At the PBEsol level, K4ZnBiSb (R3m) shows a heat of formation of -0.37 eV/atom.

At the r2SCAN level, Nb2W2MoC5 (P3m1) shows a heat of formation of -0.23 eV/atom.

At the MS2 level, Na2LaBiS4 (P2/m) shows a heat of formation of -1.40 eV/atom.

At the HSE06 level, InGaPAs (Pm) (remark: doubtful: it includes the strain energy of another functional's geometry) shows a heat of formation of -0.39 eV/atom.

At the PBEsol+D3(BJ) level, LiClF (I4/mmm) shows a heat of formation of -2.01 eV/atom.

At the HSE06 level, CaZrNb2B8 (Immm) shows a heat of formation of -0.77 eV/atom.

At the MACE-MPA-0 (machine-learned potential) level, BaAl2PtAu (I4mm) shows a heat of formation of -0.77 eV/atom.

At the r2SCAN-L level, L10 iron platinum (P4/mmm) shows a heat of formation of -0.22 eV/atom. Experimentally, it has a formation enthalpy of -45.9 kJ/mol (give or take 0.02).